Within HSE06@PBE, ordered K<sub>0.5</sub>Na<sub>0.5</sub>H (P4/mmm) (+4.5% shear, axes [110] and [001]) is found to have a calculated band-gap energy of 3.46 eV. In2Al2S3Se (Pm) (+1.5% biaxial strain in the (010) plane, other dimensions held) was studied in GGA-PBEsol, where its average electron effective mass equals 0.37 mₑ. As measured, AlSb (F-43m) has a bulk modulus of 58.2 GPa. Within RPBE, aluminum antimonide is found to have an incompressibility of 48 GPa. Within r2SCAN meta-GGA, Ge1 Mg4 O8 Sn1 (P2/m) is found to have an average electron effective mass of 0.34 mₑ. K1 La1 O6 Zr2 (Pmm2) was studied in DFT-LDA, where its density ρ equals 5.529 g cm⁻³, its nearest-neighbor distance averaged over all atoms equals 2.166 Å, its lattice parameter a equals 4.060 Å, its unit-cell edge length b equals 8.249 Å, its cell length c equals 4.093 Å and its average Zr-site bond length (6 nearest neighbors) equals 2.063 Å. Within GGA-PBE, Ga1 Sb4 Y3 (P3m1) (at 8 gigapascals) is found to have a volume of 30.8 Å³/atom. ordered In<sub>0.5</sub>Al<sub>0.5</sub>N (R-3m) was studied in DFT-LDA (remark: doubtful: it includes the strain energy of another functional's geometry), where its ΔE<sub>f</sub> equals -0.68 eV atom⁻¹. HfTi2NbN4 (P4mm) was studied in GGA-PBEsol, where its ΔE<sub>f</sub> equals -1.76 eV atom⁻¹. Within GGA-PBE, Fe6Sn4C (P63/mmc) is found to have a lattice parameter a of 5.339 Å and a cell length c of 13.32 Å. Within rigid-ion Morse (force field), ordered Mg<sub>0.5</sub>Zn<sub>0.5</sub>O (P4/mmm) (ε_[110] = -1.5%, uniaxial) is found to have a volume of 9.2 Å³/atom. iron palladium (P6<sub>3</sub>/mmc) ((0001) in-plane biaxial strain of +2%, no out-of-plane cell relaxation) was studied in SevenNet-l3i5 (machine-learned potential), where its strain-induced change in total energy equals 14.93 meV per atom and its average in-plane normal stress (+ tensile, − compressive) equals 7.935 GPa. Within GGA-PBEsol, C1 Hf3 N2 (C2/m) (C2/m chemical order, 50% hetero-pairs) is found to have an electronic DOS in a window of about ±0.4 eV centered on the Fermi energy of 0.251 states/eV per atom. Within GGA-PBEsol, Ir1 Ni6 Pt1 Si8 (Pm) is found to have a volume of 12.6 Å³/atom. In experiments on unstrained Zr2Ni (I4/mcm), the band gap is 0 eV (a metal, no gap). C16 Zr<sub>2</sub>Ni (I4/mcm) (-0.8% (001) biaxial strain) was studied in WC, where its calculated band-gap energy equals 0.00 eV. Within GGA-PBE, Mn21In2B6 (Fm-3m) is found to have a ΔE<sub>f</sub> of -0.10 eV atom⁻¹. Within GGA-PBE, rock-salt zirconium mononitride (Fm-3m) (-1.5% (001) biaxial strain) is found to have a frequency of the lowest Γ-point optical mode (negative values denote imaginary frequencies) of 462.5 cm⁻¹.